Task: estimate the GGA-PBE result for Dy6Fe2Al (space group Immm).
Answer: E_form -0.13 eV/atom

Task: estimate the PBE+D4 result for Al2PAs (space group Cm).
Answer: V/N 21.5 Å^3/atom

Task: estimate the GGA-PBE result for Ce2CoAgIn (space group Pmc21) (ε_biax = +2% in the (100) plane, all other strains zero).
Answer: average nearest-neighbor distance ⟨d_NN⟩ 2.756 angstrom, shortest Co–neighbor distance in the first coordination shell 2.632 angstrom and longest Co bond length in the first coordination shell 2.885 angstrom

Task: estimate the GGA-PBE result for lanthanum lutetium oxide (space group P21/m).
Answer: calculated density 8.230 g/cm³, average nearest-neighbor distance ⟨d_NN⟩ 2.242 angstrom, unit-cell parameter a 5.881 angstrom, b-axis lattice constant 3.753 angstrom, lattice parameter c 6.617 angstrom and angle between the a and c axes of the conventional cell 90.90 deg

Q: What does r²SCAN give for CuAlTi2O6 (space group R3) (-3% [1-100] uniaxial strain, lateral dimensions fixed)?
A: The E_strain is 10.54 meV per atom and the uniaxial stress σ (positive in tension) is -11.77 GPa.

Task: estimate the PET-MAD-S 1.6 (machine-learned potential) result for ordered GaP0.5As0.25Sb0.25 (space group Cm).
Answer: V/N 22.9 Å^3/atom

Q: What does GGA-PBEsol give for TiO2 (space group P3221) (+1.5% biaxial strain in the (0001) plane, other dimensions held) (remark: doubtful)?
A: The electron effective mass is 1.14 m0.
Experiment gives unstrained TiO2 (anatase, I41/amd) an electron mass of 1 m_e (smallest effective mass, slightly oxygen-deficient).

Task: estimate the Stillinger-Weber (force field) result for 6H-zinc sulfide (initial symmetry P63mc, configuration 2).
Answer: V/N 19.7 Å^3/atom
Measurements on ZnS (8-layer polytype, P63mc) find a volume of 19.71 Å³/atom (diffraction).